Calculated properties

At the PBEsol level, Sr2TiRuO6 (space group P4/mmm, No. 123) (+2.4% biaxial strain parallel to (001), zero out-of-plane strain) shows an average nearest-neighbour interatomic distance of 2.127 Å, a shortest O nearest-neighbour distance of 1.930 Å and a longest O–X distance (X = first-shell neighbor) of 1.990 Å.
According to r2SCAN+rVV10, Sn2SSe (space group Amm2, No. 38) (in the Pb2SSe lattice) has a calculated bandgap of 0.83 eV.
At the PBEsol level, ScInN2 (space group R-3m, No. 166) (uniaxially strained by -0.8% along [0001]) shows a conduction-band effective mass of 0.71 m_0.
According to LDA, PtSn4 (space group Ccce, No. 68) (ε_biax = -0.75% in the (001) plane) has a unit-cell edge length a of 6.329 Å, a b of 11.20 Å, a c of 6.407 Å, a density of 9.794 g/cc, an average nearest-neighbour interatomic distance of 2.768 Å and a shortest Pt nearest-neighbour distance of 2.768 Å. In experiments on PtSn4 (Ccce), a = 6.419 Å (298 K, Bond X-ray diffractometry, on the paper's own axes).